Simulation summary

crystal, space group, system, functional, result, measured
MgCdZnS3, Imm2, -, r2SCAN meta-GGA, lattice parameter a 3.974 Å; cell parameter along the b axis 3.978 Å; cell parameter along the c axis 17.04 Å; mass per unit volume 3.678 g cm⁻³; average nearest-neighbor distance ⟨dNN⟩ 2.415 Å; mean bond length at the S site for 4-fold coordination 2.445 Å, -
HfPbSe3, "P-1, #2", -, r2SCAN meta-GGA, lattice parameter a 6.525 Å; cell parameter along the b axis 6.961 Å; cell parameter along the c axis 7.182 Å; mass per unit volume 7.214 g cm⁻³; average nearest-neighbor distance ⟨dNN⟩ 2.715 Å; mean bond length at the Hf site for 6-fold coordination 2.680 Å, -
AgLiSe, "F-43m, #216", -, r2SCAN meta-GGA, lattice parameter a 6.216 Å; mass per unit volume 5.358 g cm⁻³; average nearest-neighbor distance ⟨dNN⟩ 2.692 Å, -
MgLiNaS2, "P3m1, #156", -, r2SCAN meta-GGA, lattice parameter a 4.049 Å; cell parameter along the c axis 6.807 Å; mass per unit volume 2.033 g cm⁻³; average nearest-neighbor distance ⟨dNN⟩ 2.501 Å, -
Mo2W2S7Se, "P3m1, #156", -, r2SCAN+D3(BJ), lattice parameter a 3.183 Å; cell parameter along the c axis 24.93 Å; mass per unit volume 6.550 g cm⁻³; average nearest-neighbor distance ⟨dNN⟩ 2.413 Å, -
BaO4Br2, Ccce, -, r2SCAN meta-GGA, lattice parameter a 6.411 Å; cell parameter along the b axis 13.46 Å; cell parameter along the c axis 6.276 Å; mass per unit volume 4.430 g cm⁻³; average nearest-neighbor distance ⟨dNN⟩ 1.878 Å; mean bond length at the Br site for 2-fold coordination 1.729 Å, -
K2LiAlH6, Fm-3m, -, r2SCAN meta-GGA, lattice parameter a 7.776 Å; mass per unit volume 1.669 g cm⁻³; average nearest-neighbor distance ⟨dNN⟩ 2.004 Å; distance from potassium to the closest atom in its first coordination shell 2.754 Å; longest center-to-vertex distance in the K coordination polyhedron 2.754 Å, K2LiAlH6 (R-3m): density 1.571 g/cm³
TaInO4, "Cmmm, #65", +1.5% biaxial strain in the (001) plane, HSE06 hybrid DFT, lattice parameter a 6.848 Å; cell parameter along the b axis 7.103 Å; cell parameter along the c axis 3.114 Å; mass per unit volume 7.888 g cm⁻³; average nearest-neighbor distance ⟨dNN⟩ 2.012 Å; distance from indium to the closest atom in its first coordination shell 2.127 Å, -
GeSiC2, P-4m2, -, r2SCAN meta-GGA, lattice parameter a 3.156 Å; cell parameter along the c axis 4.457 Å; mass per unit volume 4.665 g cm⁻³; average nearest-neighbor distance ⟨dNN⟩ 1.915 Å; distance from silicon to the closest atom in its first coordination shell 1.896 Å; longest center-to-vertex distance in the Si coordination polyhedron 1.896 Å, -
L12 SnPd3, -, -1.5% biaxial strain in the (111) plane, r2SCAN meta-GGA, lattice parameter a 3.979 Å; mass per unit volume 11.55 g cm⁻³; average nearest-neighbor distance ⟨dNN⟩ 2.787 Å; distance from tin to the closest atom in its first coordination shell 2.787 Å; longest center-to-vertex distance in the Sn coordination polyhedron 2.840 Å; strain component in the direction normal to (111) 1.324 %, unstrained SnPd3 (Pm-3m): a = 3.975 Å
SnF3, Fm-3m, -, r2SCAN meta-GGA, lattice parameter a 8.702 Å; mass per unit volume 3.542 g cm⁻³; average nearest-neighbor distance ⟨dNN⟩ 2.028 Å, "a = 8.321 Å (γ, ordered ReO3 type, 497 K, neutron powder diffraction)"
MgZnO2, P3m1, -, r2SCAN meta-GGA, lattice parameter a 3.262 Å; cell parameter along the c axis 5.131 Å; mass per unit volume 4.274 g cm⁻³; average nearest-neighbor distance ⟨dNN⟩ 1.971 Å; distance from zinc to the closest atom in its first coordination shell 1.982 Å; longest center-to-vertex distance in the Zn coordination polyhedron 1.984 Å, -